DFT results

## ZrC (zirconium carbide), thin (001)-oriented layer, thickness of about 9 Å, with substitution of the outermost Zr by Nb
DFT (PBE) results
nearest-neighbor distance averaged over all atoms: 2.178 Å
out-of-plane distance between the outermost atoms: 6.891 Å
nearest-neighbour distance from a substitution site to the rest of the slab: 2.037 Å

## trigonal Zn2CdTeSe2 in #156
DFT (PBE) results
me*: 0.06 mₑ

## calcite-type aluminum orthoborate, phosphorus on the oxygen site (P_O), 4.17% P doping
mBJ results
net spin magnetic moment per cell: 1 μ_B
maximum local spin moment: 0.471 μ_B

## MoSTe, sheet
DFT (r2SCAN) results
remark: doubtful
valence band maximum below the vacuum level: 6.01 eV

## TaAs2 in C2/m, (100) surface, 8.1 Å film
DFT (r2SCAN) results
remark: doubtful: it includes the strain energy of another functional's geometry
surface energy per unit area: 1.56 J m-2

## tetragonal Zr2Zn intermetallic in #139, (100) slab, 4.9-Å-thick slab
DFT (LDA) results
calculated E_gap: 0.00 eV

## Ag2HgSiTe4 in I-42m
DFT (LDA) results
remark: without LO-TO splitting
ω_max(Γ): 344 cm-1

## tetragonal tungsten molybdenum oxide WMoO6 in #99, tantalum on the tungsten site (Ta_W), 1-in-4 replacement
DFT (PBE) results
substitutional energy: -0.64 eV

## tetragonal cobalt nickel silicide CoNiSi4 in #123, neutral missing cobalt atom (V_Co), supercell of 24 atoms
DFT (PBE) results
mean radial shift ⟨Δr⟩ of the defect's first neighbours (negative if inward): -0.034 Å
maximum atomic displacement in the host lattice: 0.159 Å

## orthorhombic In2Al2P3As in #38
revTPSS results
calculated E_gap: 1.37 eV

## monoclinic yttrium scandium tantalum oxide YScTa2O8 in #3, fluorine on the oxygen site (F_O) (next to 2 Ta and 1 Y), 6.25% F doping
DFT (PBE) results
net spin magnetic moment per cell: 1 μ_B
maximum local spin moment: 0.167 μ_B

## trigonal Hg2SSe (11-20) in #156, 8.5-Å-thick slab
HSEsol results
calculated E_gap: 1.62 eV

## tetragonal IrO2 (iridium oxide) in #136, phosphorus on the oxygen site (P_O), 1-in-16 replacement
revPBE results
density of states within about 0.4 eV of the Fermi energy: 0.482 states/eV per atom

## hexagonal GeC (germanium carbide) in #187, neutral missing germanium atom (V_Ge), supercell of 36 atoms, under germanium-rich conditions
DFT (PBEsol) results
E_form: 3.03 eV

## orthorhombic cobalt nickel silicide CoNiSi2 (010) in #31, 5.2-Å-thick slab
PET-OMat-S (machine-learned potential) results
surface energy per unit area: 2.32 J m-2

## 3R-zirconium dichloride, 2D form, 1 monolayer
PBE+D3(BJ) results
nearest-neighbor distance averaged over all atoms: 2.594 Å
out-of-plane distance between the outermost atoms: 3.436 Å
cell length a: 3.368 Å

## rhombohedral lithium magnesium manganese oxide Li2MgMn3O8 in #166
HSE03 results
calculated E_gap: 3.27 eV

## MgZn3O4 in P3m1, Al substituting for Zn (site 2 of 3), under -2% of biaxial strain in the (0001) plane, 1 in 12
DFT (PBE) results
remark: doubtful: it includes the strain energy of another functional's geometry
substitutional energy: -2.24 eV

## TiSiO4 in Cmmm, (100) surface, 12.5 Å film
hybrid DFT (HSE06) results
calculated minimum vertical band gap: 2.774 eV

## tetragonal Ti2TaNbCo12 intermetallic in #139
RPBE results
calculated E_gap: 0.00 eV

## hafnium zirconium sulfide HfZr3S12, 2D form
DFT (PBE) results
valence band maximum below the vacuum level: 5.94 eV

## orthorhombic magnesium silicon nitride, oxygen on the nitrogen site (O_N) (site 1 of 2), 1-in-16 replacement
DFT (LDA) results
substitutional energy: 0.37 eV

## zinc-blende ZnS (110) in #216, 7.6-Å-thick slab
DFT (PBEsol) results
valence band maximum below the vacuum level: 6.05 eV
experiment: ionisation energy = 7.5 eV ((110) face, photoemission)

## cubic Na3Au intermetallic in #225
DFT (r2SCAN) results
density of states within about 0.4 eV of the Fermi energy: 0.278 states/eV per atom